r²SCAN run on RuCo2Ga (Fm-3m) finished: density ρ = 9.640 g/cm^3, mean NN distance = 2.528 Å, a = 5.837 Å, mean distance d_avg of the 8 nearest atoms from the Ru site = 2.528 Å
r²SCAN run on wurtzite zinc(II) selenide, +2% biaxial strain in the (11-20) plane finished: a = 4.044 Å, length of lattice vector c = 6.705 Å, density ρ = 5.138 g/cm^3, mean NN distance = 2.466 Å, minimum first-shell distance around Se = 2.466 Å, largest Se–ligand distance in the first coordination shell = 2.490 Å [experimental value: unstrained ZnSe (hexagonal, P63mc): a = 3.996, c = 6.53 Å; unstrained ZnSe (wurtzite, P63mc): density = 5.266 g/cm³]
HSE run on tetragonal barium peroxide (I4/mmm), +1.5% uniaxial strain along [110], other dimensions held finished: mean NN distance = 1.878 Å, minimum first-shell distance around O = 1.469 Å, largest O–ligand distance in the first coordination shell = 1.469 Å
r2SCAN+D3(BJ) run on WSSe (P-3m1), -2.4% biaxial strain in the (0001) plane, other dimensions held finished: energy difference ΔE with respect to the unstrained lattice = 20.59 meV/atom, half-trace of the in-plane stress tensor (compression negative) = -7.398 GPa
r2SCAN+SOC run on Cs2Cd2SnTe4 (C2/m) finished: atomic volume = 39 A^3/atom
GGA-PBEsol run on SnSi2 (I-4m2), at 4 GPa finished: atomic volume = 23 A^3/atom
r²SCAN run on Ca2O2Br2Cl (Cm) finished: density ρ = 3.186 g/cm^3, mean NN distance = 2.292 Å, a = 12.96 Å, lattice parameter b = 4.310 Å, length of lattice vector c = 5.758 Å, ∠(a, c) of the conventional cell = 94.61 °
WC run on TaRhAu2 (P4/mmm) (remark: doubtful: it includes the strain energy of another functional's geometry) finished: formation enthalpy = 0.0 eV per atom
r2SCAN+rVV10 run on alpha-GeSe (Pnma), -1% biaxial strain in the (001) plane finished: a = 10.86 Å, lattice parameter b = 3.762 Å, length of lattice vector c = 4.597 Å, density ρ = 5.362 g/cm^3, mean NN distance = 2.551 Å, minimum first-shell distance around Se = 2.551 Å [experimental value: GeSe (Pnma): a = 10.79, b = 3.82, c = 4.38 Å (diffraction, on the paper's own axes); unstrained GeSe (orthorhombic, Pnma): density = 5.52 g/cm³]
GGA-PBEsol run on In2GaAsSb2 (P3m1), +1.5% biaxial strain in the (0001) plane finished: energy difference ΔE with respect to the unstrained lattice = 4.093 meV/atom, half-trace of the in-plane stress tensor (compression negative) = 1.424 GPa
HSE run on magnesium telluride (MgTe) (R3m) finished: calculated electronic band gap = 3.3 eV [experimental value: MgTe (F-43m): band gap = 3.6 eV]
r²SCAN run on B1 aluminum nitride, -3% biaxial strain in the (110) plane finished: density ρ = 4.369 g/cm^3, mean NN distance = 1.956 Å, minimum first-shell distance around Al = 1.956 Å, largest Al–ligand distance in the first coordination shell = 1.996 Å, out-of-plane strain normal to (110) = 0.888 % [experimental value: unstrained AlN (P63mc): density = 3.3 g/cm³ (ceramic, 99% purity)]